r²SCAN+U gives Li1 O5 P1 Ti1 (Pnma) an atomic volume of 10.7 Å³/atom. In the lab, it shows a volume of 10.67 Å³/atom (diffraction).
r²SCAN predicts that the B3 Os2 Ru1 Zr3 (201) surface (Pmma) has a surface energy per unit area of 2.99 J m-2.
HSE gives Al1 Cs1 Te2 (C2/m) a calculated Eg^dir of 2.89 eV and a bandgap calculated with spin–orbit coupling (SOC) of 2.57 eV.
r²SCAN+U predicts that Cr1 O6 Te1 V1 (P4_2nm) has an atomic volume of 10.6 Å³/atom.
r²SCAN gives Y11Hf16N28 (R-3m) a volumetric mass density of 9.93 g cm⁻³, an energy of cohesion of 7.06 eV/atom and a DOS(EF) of 0.208 per eV per atom.
r²SCAN predicts that Mn4 N3 (Cmmm) has a magnetic moment of 0.04 Bohr magnetons per atom.
r²SCAN+rVV10 predicts that Ge2 Y1 Zr1 (P2_1/m) has an atomic volume of 20.5 Å³/atom.
r²SCAN+U predicts that Cu1 O3 V1 (C2/c) has a formation energy of -1.80 eV/atom.
r²SCAN+rVV10 gives Be1 Bi2 O9 V2 (Cmc2_1) a calculated Eg^dir of 1.18 eV.
r²SCAN predicts that the La1 Ni2 Rh3 (21-30) surface (P6/mmm) (nonmagnetic calculation) has a surface energy per unit area of 2.00 J m-2.
HSE predicts that Al1 P2 Sc1 (P3m1) has a calculated Eg^dir of 2.03 eV.
r²SCAN predicts that the Mo1 Nb1 Ti1 (103) surface (I4mm) has a surface energy per unit area of 2.27 J m-2.